First-principles data

Ba3FeMoO7 (space group I4mm, #107) by r²SCAN+U -> volume 14.9 Å³/atom
NiTeO3 (110) (space group Pnma, #62) by r²SCAN -> surface energy per unit area 0.61 J/m2
rhombohedral Bi2Se3 (space group R-3m) by r²SCAN+rVV10 -> volume 29.1 Å³/atom; vs experiment: volume = 28.38 Å³/atom (diffraction)
BiRhTe (space group P213, #198) by r²SCAN+rVV10 -> max. principal κL (300 K, BTE, r2SCAN) 10.92 W m-1 K-1
ZrAs (space group Fm-3m) by r²SCAN with the coupling to phonons -> r2SCAN Sommerfeld coefficient 4.57 mJ/(mol K²)
Sc3VO6 (space group R-3, #148) by r²SCAN, with PBEsol+U's ε∞ -> maximum zone-center phonon frequency with LO-TO splitting 719 cm⁻¹, Δn(0) 0.082
CeBN (space group Cmcm) by r²SCAN -> ρ 7.20 g cm⁻³, energy above the convex hull of competing phases -7 meV atom⁻¹, energy of cohesion 6.33 eV per atom, electronic density of states at the Fermi level N(EF) 0.64 per eV per atom
K2GeSe4 (space group P21/c) by strained cells' levels (r²SCAN, without spin-orbit coupling) -> hole deformation potential Ξh 0.5 eV
Gd2W4O15 (space group P21/c, #14) by r²SCAN+U+rVV10 -> volume 15.9 Å³/atom
monoclinic N2O4 (space group P21/c), (10-2) surface by r²SCAN+rVV10 -> surface energy per unit area 0.15 J/m2
Zr3SnO8 (space group P2, #3) by r²SCAN -> volume 12.3 Å³/atom
Lu2O2(CN2) (space group P-3m1, #164) by HSE -> theoretical lowest direct bandgap 5.16 eV, ρ 7.57 g cm⁻³, energy above the convex hull of competing phases -36 meV atom⁻¹